Computed values

When unstrained AgCrSe2 (R3m) is measured, the volume is 20.66 Å³/atom (4 K, diffraction). According to PBE+U, silver chromium diselenide (AgCrSe<sub>2</sub>) in R3m, no. 160 ((0001) biaxial strain, ε = +0.5%) has a V/N of 22 Å3/atom.

Measurements on CrO3 (Ama2) find a volume of 14.71 Å³/atom (diffraction). At the DFT (LDA) level, CrO3 in Ama2 shows a V/N of 13 Å3/atom.

According to DFT-PBEsol, ZrBaTe<sub>3</sub> in P6<sub>3</sub>/mmc, no. 194 has a V/N of 34 Å3/atom.

In experiments on ZrSiO4 (I41/amd), the volume is 10.93 Å³/atom (diffraction). According to PET-OMat-S (machine-learned potential), ZrSiO4 in F-43m has a V/N of 24 Å3/atom.